Simulation summary

r2SCAN+U predicts that FeKO2 (Fd-3m) has a formation energy of -1.6 eV/atom. When FeKO2 (Pbca) is measured, the formation enthalpy is -691 kJ/mol, or -1.79 eV/atom (298 K, thermochemical tables).

HSE06 predicts that InMn2CuTe4 (I-42m) has a computed band gap of 1.8 eV.

r2SCAN predicts that TcFe2Ni3O8 (R-3m) has a density of 5.87 g/cm³, an energy above competing phases of -27 meV/atom and a cohesive energy of 5.24 eV/atom.

r2SCAN gives Hg8PdMn (I4mm) a formation energy of -0.1 eV/atom.

r2SCAN predicts that AgDySb2 (P4/nmm) has a density of 8.72 g/cm³, an energy above competing phases of -5 meV/atom and a states at Fermi level of 0.25 per eV per atom.

r2SCAN+rVV10 predicts that BaGdAuSe3 (Cmcm) has a bulk modulus of 53 GPa.

r2SCAN+rVV10 predicts that CuZn(OH)4 (P21) has a density of 3.94 g/cm³, an energy above competing phases of 33 meV/atom and a cohesive energy of 3.76 eV/atom.

r2SCAN gives IrCdLi4O6 (C2) a volume of 10 Å³/atom.

r2SCAN predicts that LaRhZn2 (Pnma) has a density of 7.87 g/cm³, a cohesive energy of 3.71 eV/atom and a states at Fermi level of 0.23 per eV per atom.

r2SCAN predicts that ThTaN3 (Pm-3m) has a shear modulus of 151 GPa and a Young's modulus of 379 GPa.

HSEsol gives Al2BaSe4 (Cccm) a computed least direct gap of 4.09 eV, a density of 4.28 g/cm³ and an energy above competing phases of -67 meV/atom. In experiments on Al2BaSe4 (P4/nnc), the density is 4.18 g/cm³ (directly measured density).

r2SCAN gives SmAu4Hg2 (I4/mmm) a density of 15.37 g/cm³ and a states at Fermi level of 0.41 per eV per atom.

r2SCAN+rVV10 gives ScPt2CsTe6 (P-31m) a volume of 37 Å³/atom.

r2SCAN gives MnHgCs2Cl6 (P4/mbm) a net magnetic moment of 0.0 μB/atom.

r2SCAN gives Be2AuN (P-3m1) a net magnetic moment of 0.0 μB/atom.

r2SCAN+rVV10 gives ReO2Cl2 (I4/mmm) a volume of 19 Å³/atom.